Computed values

Formula, Symmetry, Case, Theory, Calculated band gap [eV], experiment
Sr2WO5, Pnma, +1% biaxial strain in the (001) plane, GGA-PBE, 2.8, "unstrained Sr2WO5 (Pna21): band gap 4.0 eV (powder, UV-vis diffuse reflectance)"